Simulation summary

The (10-10) surface of MgAg (R-3m) (4.3 Å film) was studied in DFT (PBEsol), where its DOS within ~0.2 eV of EF equals 0.466 states/eV per atom.

Within DFT (PBEsol), a Zr-on-Ta substitution in trigonal tantalum disilicide (P3112) (1 out of 9) is found to have a DOS within ~0.4 eV of EF of 0.289 states/eV per atom.

Within PET-OMAD-S+D3(BJ) (machine-learned potential), trigonal Ge4S7Se (P3m1) is found to have a formation energy of -0.4 eV per atom.

the rhombohedral yttrium oxide(0001) surface (R-3c) (5.1 Å thick film) was studied in r2SCAN meta-GGA, where its E_vac − E_CBM equals 0.9 eV. Measurements on Y2O3 (Ia-3) find an electron affinity of 1.84 eV.

A neutral Ti antisite on the Mo site (next to 6 Si) in monoclinic ZrTi3Mo4Si8 (C2) (32-atom supercell, referenced to the pure elements) was studied in DFT (PBE) (remark: doubtful: it includes the strain energy of another functional's geometry), where its energy of formation equals -0.4 eV.

the antiferrodistortive strontium titanate(100) surface (11.0 Å thick film) was studied in rev-vdW-DF2, where its ionization potential (IP) equals 6.6 eV. As measured, SrTiO3 (cubic perovskite, Pm-3m) has an ionisation energy of 7.5 eV ((001) face, photoelectron spectroscopy).

Within DFT-LDA, a Cr-on-Ni substitution in monoclinic nickel ditelluride (C2/m) (doped at 1 in 8, biaxially strained by -0.75% in the (10-10) plane) (remark: doubtful: it includes the strain energy of another functional's geometry) is found to have a substitutional energy of 0.7 eV.

Within DFT (PBE), orthorhombic Pb2HfSnO6 (Amm2) is found to have a formation energy of -2.0 eV per atom.

monoclinic Hf3ZrGe2Si6 (C2) was studied in DFT (PBEsol), where its cell volume per atom equals 16 Å³/atom.

The (010) surface of HfZrSi2 (P21/m) (3.8 Å film) was studied in DFT (PBE), where its DOS within ~0.2 eV of EF equals 0.628 states/eV per atom.

A sheet of NbSSe (P-3m1) (2 layers) was studied in DFT-LDA, where its DOS within ~0.2 eV of EF equals 0.874 states/eV per atom.

Within DFT-LDA, the trigonal Ga2PAs(11-20) surface (P3m1) (5.9 Å thick film) is found to have an ionization potential (IP) of 5.6 eV.